Calculated properties

We ran PBEsol on orthorhombic CaPbTi₂O₆ (Pmm2) and found that its formation energy is -2.8 eV per atom. We ran TPSS on monoclinic PtSBr₂ (P2₁/m) and found that its hole mass (harmonic mean over directions) is 1.318 m_e. When triclinic Zn₉Al₂Ga (P1̄) is calculated with HISS, the calculated band gap is 0.0 eV. When tetragonal TaRh₂Ni (P4/mmm) is calculated with rSCAN, the density of states within about 0.2 eV of the Fermi level is 0.823 states/eV per atom and the mean Fermi velocity is 2.805 10⁵ m/s. When tetragonal LaInAl₂N₄ (I4̄) is calculated with r2SCAN, the volume is 14 Å³ per atom. When orthorhombic AgNCO (Cmcm) (+2% (100) biaxial strain, out-of-plane dimension fixed) is calculated with GLLB-SC, the calculated band gap is 3.4 eV. As measured, unstrained AgNCO (Cmcm) has an optical gap of 4.0 eV (optical). We ran PBEsol on chalcopyrite CuGaS2 (I-42d) and found that its formation energy is -0.6 eV per atom. We ran PBEsol on rhombohedral HgIn₄P₄Se (R3m) and found that its lowest optical phonon at the zone centre (negative if imaginary) is 22.44 cm⁻¹. We ran HSE06 on RbNaO6 (C2/m) and found that its volume is 16 Å³ per atom. When tetragonal HfSb₂ (I4/mcm) is calculated with LDA, the density of states within about 0.2 eV of the Fermi level is 0.248 states/eV per atom. When Ga3AlAs4 (Pmm2) is calculated with HSE06, the calculated smallest direct gap is 1.700 eV. Experimentally, Ga0.75Al0.25As (alloy, F-43m) has a band gap of 1.81 eV (film, 300 K, direct, reflectivity). We ran PET-OMAD-S (machine-learned potential) on tetragonal W₂IrRh (P4/mmm) and found that its bulk modulus is 301 GPa. When trigonal Al₄AsSb₃ (P3m1) is calculated with GW (G0W0@PBE), the calculated band gap is 1.0 eV. When cubic NbZnCu₄ (F4̄3m) is calculated with HSE06, the formation energy is 0.2 eV per atom. We ran r²SCAN+rVV10 on TlSe-type InGaTe₂ (I4/mcm) (pressurized to 1 GPa) and found that its volume is 29 Å³ per atom. When cubic Cs₂NaAlF₆ (biaxially strained by -1% in the (001) plane) is calculated with HSE06, the volume is 16 Å³ per atom. Experiment gives unstrained Cs2NaAlF6 (R-3m) a volume of 16.46 Å³/atom (diffraction). We ran PBEsol on YSc4InN6 (P-3m1) and found that its bulk modulus is 198 GPa. We ran rev-vdW-DF2 on Y2IrSi (Amm2) and found that its volume is 22 Å³ per atom. We ran rMS-RPBEl on rhombohedral Si₄GePt₃ (R3) and found that its calculated band gap is 0.0 eV. We ran SOGGA11 on tetragonal Sr₄PbS₅ (I4/mmm) and found that its formation energy is -1.6 eV per atom. We ran MACE-MPA-0 (machine-learned potential) on Hf2CrMn3 (R-3m) (+1.5% uniaxial strain along [1-100], other dimensions held) and found that its lowest optical phonon at the zone centre (negative if imaginary) is 125.7 cm⁻¹. We ran PBEsol on Cd3Sn2Se2Te3 (R3m) and found that its volume is 27 Å³ per atom. When HfV2WN4 (Pmm2) is calculated with PBEsol (remark: doubtful), the phonon-limited resistivity at 300 K is 52 μΩ cm. When cubic Si₄GeC₃ (P4̄3m) (biaxially strained by -1.6% in the (001) plane) is calculated with PBEsol, the density of states within about 0.2 eV of the Fermi level is 0.137 states/eV per atom, the energy relative to the unstrained cell is 6.095 meV/atom and the mean in-plane stress, positive in tension is -4.976 GPa. When rhombohedral AlB₃As₄ (R3m) (pressurized to 20 GPa) is calculated with PBEsol (remark: without LO-TO splitting), the highest zone-center phonon is 767 cm⁻¹. When SrPdAg (P-6m2) is calculated with r2SCAN, the formation energy is -0.4 eV per atom. When Ti2NbV3N6 (R3) is calculated with MS-PBEl (remark: doubtful: it includes the strain energy of another functional's geometry), the formation energy is -1.1 eV per atom. We ran r2SCAN on rhombohedral CaPtAl₂ (R3m) and found that its volume is 21 Å³ per atom. When BaSrAlTaO6 (F-43m) is calculated with r2SCAN, the electron effective mass is 0.88 electron masses. When tetragonal Al₂SbBi (I4̄2d) is calculated with r2SCAN (remark: doubtful), the mean lattice thermal conductivity at 300 K is 19.25 W/(m K), the lattice thermal conductivity across the c axis at 300 K is 19.43 W/(m K), the lattice thermal conductivity along the c axis at 300 K is 18.88 W/(m K) and the mean lattice thermal conductivity at 300 K with a single isotope of each element is 19.40 W/(m K). When tetragonal Ti₂Cu₂Si₂AsP (P4mm) is calculated with LAK, the density of states within about 0.2 eV of the Fermi level is 0.252 states/eV per atom. When hexagonal BaHfAs₂ (P6₃/mmc) is calculated with r²SCAN+SOC, the density of states within about 0.2 eV of the Fermi level is 0.142 states/eV per atom.